First-principles data

Task: estimate the r2SCAN meta-GGA result for Sc₂Ni₂Ga intermetallic in Immm (remark: without LO-TO splitting).
Answer: maximum zone-center phonon frequency (no LO-TO splitting) 264 cm⁻¹

Q: What does rev-vdW-DF2 give for tetradymite (Bi2Te2S) in R-3m?
A: The volume is 32.7 A^3/atom.
Measurements on it find a volume of 32.48 Å³/atom (diffraction).

Task: estimate the r2SCAN50 result for Mg3NBi in Pm-3m (at 15 GPa).
Answer: theoretical minimum direct band gap 3.914 eV

Q: What does r2SCAN meta-GGA give for ordered BaI₀.₅Cl₁.₅ in Cm?
A: The electron effective mass is 1.17 m_0.

Q: What does BEEF-vdW give for CdGeO3 in R-3c?
A: The harmonic average of the effective mass of holes over crystal directions is 2.091 m_0.

Task: estimate the GGA-PBEsol result for IrSbP in P2₁/c.
Answer: lowest zone-centre optic mode frequency (negative when imaginary) 97.41 cm⁻¹

Q: What does GGA-PBEsol give for HfNb₃C₄ (hafnium niobium carbide) in Pm-3m (remark: without LO-TO splitting)?
A: The maximum zone-center phonon frequency (no LO-TO splitting) is 655 cm⁻¹.

Q: What does r2SCAN+D3(BJ) give for ordered KLu₂Ta₀.₅Nb₀.₅O₆ in Cm (remark: doubtful: it includes the strain energy of another functional's geometry)?
A: The formation energy per atom is -3.34 eV/atom.

Task: estimate the GGA-PBEsol result for ZrPtNi4 in F-43m (at 5 GPa).
Answer: volume 12.2 A^3/atom

Q: What does rVV10 give for TiMoS₂Te₂ in P3m1?
A: The bulk modulus B is 42 GPa.

Q: What does r2SCAN meta-GGA give for V3Cr2 in Fmmm (remark: doubtful)?
A: The lattice parameter a is 4.113 Å, the lattice constant b is 4.124 Å and the average nearest-neighbor distance is 2.490 Å.

Q: What does GGA-PBEsol give for Ag₄Al₃ intermetallic in Immm (biaxially strained by -2% in the (001) plane)?
A: The volume is 15.7 A^3/atom.